## PtCu3Al6 intermetallic (space group No. 156), (0001) in-plane biaxial strain of -1.2%
EAM (force field) results
volume: 15.8 Å³/atom

## Al4 Ga1 N2 P3 (space group No. 160), (10-10) in-plane biaxial strain of -0.8%
r2SCAN results
volume: 16.2 Å³/atom

## Nb2Cr3N5 (niobium chromium nitride) (space group No. 187)
PET-OMat-S (machine-learned potential) results
volume: 9.4 Å³/atom

## Hf2PdN (space group Cmcm), +1% uniaxial strain along [100]
HSE06 results
volume: 15.0 Å³/atom

## MnFe2CoNi intermetallic (space group No. 42), +2% uniaxial strain parallel to [010]
PET-OMat-S (machine-learned potential) results
volume: 11.2 Å³/atom

## Pt5NiPdSi2 (platinum nickel palladium silicide) (space group No. 119)
r2SCAN results
volume: 15.8 Å³/atom

## ZrRuSi (zirconium ruthenium silicide) (space group No. 62)
PBEsol results
volume: 15.8 Å³/atom
experimental value: ZrRuSi (P-62m): volume 15.78 Å³/atom (diffraction)

## Cu4In3Sn2Sb (copper indium tin antimonide) (space group No. 156)
SevenNet-l3i5 (machine-learned potential) results
volume: 21.2 Å³/atom

## Sc4RuCo (space group I422), at 4 GPa
PBEsol results
volume: 17.9 Å³/atom

## ScZrP2 (scandium zirconium phosphide) (space group No. 166), +1.2% uniaxial strain parallel to [0001]
PET-MAD-S 1.6 (machine-learned potential) results
volume: 18.8 Å³/atom

## Co2PtNi4 intermetallic (space group No. 44)
SevenNet-l3i5 (machine-learned potential) results
volume: 11.6 Å³/atom

## C7 Ge1 Pb2 Si6 (space group No. 160)
PBEsol results
volume: 13.2 Å³/atom